Crystal & Symmetry & System & Theory & Remark & Result & observed \\
\hline
ordered AlSe$_{0.5}$S$_{0.5}$ & P-6m2 & - & PBE+D3(BJ) & - & electron effective mass 0.50 electron masses & - \\
GaLi$_4$Ni$_5$ & P4/m & - & PBE & - & formation energy -0.05 eV per atom & - \\
CoMnSi & Pnma & - & PBEsol & - & lattice constant a 5.612 Å; lattice constant b 3.600 Å; lattice constant c 6.781 Å; density 6.882 g/cm³; mean distance to the nearest neighbour 2.309 Å & a = 5.863, b = 3.689, c = 6.859 Å (polycrystal, 295 K, X-ray diffraction, on the paper's own axes) \\
FeKRb$_2$F$_6$ & Fm-3m & - & PBE+U & - & lattice constant a 9.031 Å & a = 8.867 Å (cubic elpasolite) \\
InTeI & - & two-dimensional structure, uniaxially strained by +3% along a shortest lattice vector & PBE & - & lattice constant a 8.082 Å; lattice constant b 8.487 Å; mean distance to the nearest neighbour 2.788 Å; height between the outermost atoms 4.993 Å; shortest distance from Te to its first shell of neighbours 2.855 Å; longest distance from Te to its first shell of neighbours 2.893 Å & - \\
2H-barium manganite & P6$_3$/mmc & spin-paired calculation & PBE & doubtful: it includes the strain energy of another functional's geometry & energy relative to the ferromagnetic start 920.2 meV per Mn atom & - \\
WTiSi$_4$ & Cmmm & - & PBEsol & - & density of states within about 0.2 eV of the Fermi level 0.371 states/eV per atom & - \\
SiC & Amm2 & +3% biaxial strain in the (001) plane & PBEsol & - & energy relative to the unstrained cell 21.92 meV/atom; mean in-plane stress, positive in tension 10.39 GPa & - \\
ordered Hf$_{0.5}$Zr$_{0.5}$Ge$_{0.5}$Si$_{0.5}$O$_4$ & P-1 & - & LDA & - & density 6.637 g/cm³; mean distance to the nearest neighbour 1.859 Å; lattice constant a 4.578 Å; lattice constant b 5.450 Å; lattice constant c 5.455 Å; mean distance from the Zr site to its 6 nearest neighbours 2.061 Å & - \\
zinc-blende SiGe & F-43m & at 1 GPa & Tersoff (force field) & without LO-TO splitting & highest zone-center phonon 453 cm⁻¹ & Si0.5Ge0.5 (diamond-type random alloy, Fd-3m): highest zone-centre phonon 490 cm⁻¹ (film, 300 K, Raman scattering) \\
GaIn$_2$PAs$_2$ & Imm2 & - & PBE & - & formation energy -0.25 eV per atom & - \\
anatase TiO2 & I41/amd & +4.5% shear strain between [100] and [001] & LDA & - & energy relative to the unstrained cell 3.285 meV/atom; shear stress 2.127 GPa & - \\
ordered TiSi$_{0.5}$Ge$_{0.5}$ & C2/m & -1% biaxial strain parallel to (001) & PET-MAD-S 1.6 (machine-learned potential) & - & energy relative to the unstrained cell 1.878 meV/atom; mean in-plane stress, positive in tension -2.045 GPa & - \\
VHf$_3$O$_8$ & C2/m & - & PBEsol & - & magnetic moment 0.08 μB per atom & - \\
GaSr$_2$SbO$_6$ & P4/mbm & - & BLYP & doubtful: it includes the strain energy of another functional's geometry & energy relative to the I4/m order 13.25 meV/atom & - \\
HfSnS2Se2 & P3m1 & +1% biaxial strain in the (0001) plane & HSE06@PBE & - & calculated band gap 0.98 eV & - \\